Gd2CBr (space group R-3m); the Hubbard-I limit (on PBEsol, with multiplets scaled to measurement); Hubbard-I f-ion valence: 3; energy to transfer an electron from the valence band to the f shell (Hubbard-I): 5.3 eV